Calculated properties

orthorhombic HgO by optB88-vdW (remark: doubtful: it relaxed to a cell whose proportions differ from the given one's by over 8%) -> average volume per atom 15 Å³/atom; vs experiment: volume = 16.07 Å³/atom (diffraction)
CdSr2O3 (space group C2/m, monoclinic) by DFT-HSE06 -> E − E(Immm ordering) 6.041 meV per atom
KNaTa2O6 (space group Amm2), at 10 GPa by DFT-PBEsol (remark: without LO-TO splitting) -> ω_max(Γ) 945 cm⁻¹
AgMn2GaTe4 (space group I-42m), on the lattice of AgCd2GaTe4 by DFT-r2SCAN -> maximum local spin moment 4.316 μ_B